Simulation summary

Formula & Space group & System & Theory & Result & measured \\
\hline
Zr$_{2}$NiAu & #26 & - & DFT (PBEsol) & cell volume per atom 18.1 Å3/atom & - \\
KZnP & #187 & - & DFT (PBEsol) & elastic stiffness coefficient c$_{33}$ 54.62 GPa; elastic stiffness coefficient c$_{44}$ 15.08 GPa; Poisson's ratio (Voigt–Reuss–Hill average) 0.223; polycrystalline longitudinal sound velocity 4.973 km s⁻¹; v$_{t}$ (polycrystal) 2.968 km s⁻¹; θ$_{D}$ from the mean sound velocity 339.9 K & - \\
InAlP2 & P3m1 & - & GW (G0W0 from HSE06) & computed band gap 2.46 eV & Al0.5In0.5P (alloy, F-43m): smallest direct gap 2.69 eV (film, 5 K) \\
Pt$_{2}$Ge$_{3}$Se$_{5}$ & #166 & at 3 GPa & DFT (r2SCAN) & computed band gap 0.00 eV & - \\
V$_{3}$FeAl$_{2}$C$_{2}$ & #156 & - & DFT (PBEsol) & formation energy -0.43 eV atom⁻¹ & - \\
MgSb4O8 & P-1 & on the lattice of MgBi4O8 & hybrid DFT (HSE06) & computed E$_{g}$ (direct) 2.851 eV; median energy of optical excitations 6.749 eV & - \\
Pb$_{2}$HgS$_{2}$Cl$_{2}$ & #12 & (001)-plane biaxial strain: +3% & hybrid DFT (HSE06) & cell volume per atom 34.0 Å3/atom & - \\
Zn$_{2}$Al$_{2}$N$_{2}$SO & #6 & constrained to the Zn$_{2}$Ga$_{2}$N$_{2}$SO lattice & MS1 & computed band gap 1.28 eV & - \\
Pd$_{2}$Te$_{3}$ & #148 & - & DFT (PBEsol) & cell volume per atom 23.4 Å3/atom & - \\
C$_{6}$H$_{12}$S$_{2}$ & #2 & - & M06-SX & computed band gap 3.71 eV & - \\
NbW$_{3}$S$_{4}$Se$_{4}$ & #44 & +2% uniaxial deformation along [001] & r²SCAN+D3(BJ) & a 3.259 angstrom; lattice parameter b 25.31 angstrom; length of lattice vector c 5.779 angstrom; volumetric mass density 7.583 g/cc; average nearest-neighbor distance ⟨d$_{NN}$⟩ 2.461 angstrom; d$_{min}$(Nb–first shell) 2.454 angstrom & - \\
PbO$_{2}$ & #141 & - & DFT (LDA) & formation energy -1.09 eV atom⁻¹ & PbO2 (P42/mnm): formation enthalpy -276.65 kJ/mol, or -0.95576 eV/atom (298 K) \\